Simulation summary

Compound	Space group	System	Method	Remark	Result	experiment
Ra₅Nb₂O₉(O₂)	Cm	-	DFT (r2SCAN)	-	mass per unit volume 7.98 g/cm³; cohesive energy E_c 5.70 eV atom⁻¹	-
LaErCl₆	P-3	-	r2SCAN+rVV10	4f levels left out	computed bandgap 4.39 eV	-
CsYSe₂	P6₃/mmc	-	r2SCAN+rVV10	-	net spin moment 0.00 μB per atom	-
GaTeI	Pmn21	-	rev-vdW-DF2	-	mass per unit volume 5.12 g/cm³; energy above the convex hull of competing phases -29 meV/atom	GaTeI (phase not stated): density 4.75 g/cm³
PbSb₂F₁₄	P-1	-	hybrid DFT (HSE06)	-	computed direct band gap 4.47 eV	-
LaYCu₄	P6/mmm	-	r2SCAN, from the elastic constants	-	polycrystalline longitudinal sound velocity 3.89 km/s; transverse elastic wave velocity v_t of the polycrystalline material 1.61 km/s; Debye temperature (T_D) derived from the elastic tensor 201 K	-
TlCdGaS₄	I-4	-	r2SCAN+rVV10	-	formation enthalpy -0.60 eV atom⁻¹	-
LaMgI₅	Cmcm	-	hybrid DFT (HSE06)	-	computed bandgap 2.65 eV	-
Tl knocked out of AlAs at −2% strain	-	-	VASP (LDA)	-	E_d 12.8 eV; return barrier E_b 0.274 eV	-
Ca₄Co₂Al₄Si₉	P-3m1	-	DFT (r2SCAN)	-	mass per unit volume 2.87 g/cm³; energy above the convex hull of competing phases 32 meV/atom; cohesive energy E_c 4.31 eV atom⁻¹; electronic DOS g(E_F) 0.19 per eV per atom	-
GaP with 35% GaAs, doped with 10^18.95 cm⁻³ Be, grown at 1000 °C with anion share 0.45	-	-	VASP (PBEsol)	-	log10 of the hole concentration in cm⁻³ 18.95; acceptor energy level 0.0326 eV; log10 of the compensating charge density in cm⁻³ 14.09; thermodynamic supersaturation -0.827 eV	-
NaGdS₂	C2/m	-	DFT (r2SCAN)	-	average volume per atom 22.9 Å^3/atom	NaGdS2 (R-3m): volume 23.27 Å³/atom (diffraction)
Ra₂Pt₂SiP	P2₁	-	DFT (r2SCAN)	-	formation enthalpy -0.99 eV atom⁻¹	-
La₂Sn₂O₇ pyrochlore	-	-	DFT (r2SCAN)	-	mass per unit volume 6.75 g/cm³; energy above the convex hull of competing phases -120 meV/atom; cohesive energy E_c 5.93 eV atom⁻¹	-
PbSnF8	I-4	-	hybrid DFT (HSE06)	-	computed bandgap 4.34 eV	-
AuTl	P4/nmm	-	DFT (r2SCAN)	-	formation enthalpy 0.01 eV atom⁻¹	-
ZrTi2Ga	Cmcm	interstitial He	DFT (r2SCAN)	-	binding energy for single-He insertion -1.87 eV; relaxation volume of one He interstitial 3.8 Å^3; total magnetic moment of the cell with one extra He atom relative to the pristine cell 0.02 Bohr magnetons	-
InP: InP with 1 Si and 2 H added, and 2 In removed, structure 3bca13	-	-	our DFT code (PBEsol)	-	energy relative to the starting structure -0.26 eV	-
crystal of ZnO with lithium doping of 10^19.5 per cm³, thermally annealed at 1100 °C following 1300 °C growth at anion share 1 under hydrogen at 10^0 bar	-	-	VASP (PBEsol with hybrid band edges)	hydrogen from H2 or its compound with the anion, whichever gives it the lower chemical potential	acceptor energy level 0.400 eV	-
Ba₂Rh₃In	R-3m	(01-12) surface	DFT (r2SCAN)	-	E_surf 0.78 J/m²	-
Ag₂BeCl₄	Fd-3m	-	DD-RSH-CAM with spin-orbit coupling	-	computed excess of the smallest direct bandgap over the fundamental bandgap at the DD-RSH-CAM level 0.00 eV	-
half-Heusler ThNiSn	-	(100) surface, spin-restricted	r2SCAN+rVV10	-	work function φ 3.68 eV	-
ThSe₂	Pnma	(011) surface	r2SCAN+rVV10	-	ionisation energy 5.74 eV	-
HgCdGeS₄	I-4	-	r2SCAN+rVV10	-	average volume per atom 23.3 Å^3/atom	-
K3W2Co4As6	Immm	-	DFT (r2SCAN)	-	mass per unit volume 6.23 g/cm³; energy above the convex hull of competing phases 29 meV/atom; cohesive energy E_c 3.96 eV atom⁻¹; electronic DOS g(E_F) 0.31 per eV per atom	-
LaCuI₄	I4₁/a	-	hybrid DFT (HSE06)	-	computed direct band gap 3.21 eV	-
Li₃Mg₂Ga₃O₈	R-3m	-	DFT (r2SCAN)	-	net spin moment 0.00 μB per atom	-
Rh₂Ge₃O₁₀	C2/m	-	DFT (r2SCAN)	-	average volume per atom 10.1 Å^3/atom	-
NdNiBN	P4/nmm	(001) surface	RPBE	-	E_ad of C using RPBE 3.35 eV	-
AuSe	Fmmm	-	vdW-DF-cx	-	average volume per atom 23.1 Å^3/atom	AuSe (C2/m): volume 23.02 Å³/atom (diffraction)
Ti6CN6	R-3	-	DFT (r2SCAN)	-	computed bandgap 0.00 eV	-
HfN on 1.8 nm HfO2 and 0.7 nm SiO2, cap plane with 2 Al, oxygen plane with 3 vacant, contact plane with 4 vacant	-	-	Tsu-Esaki tunnelling with the PBEsol/HSE06 barrier and PBEsol band mass	-	log10 of the gate leakage current density -5.05 A/cm²	-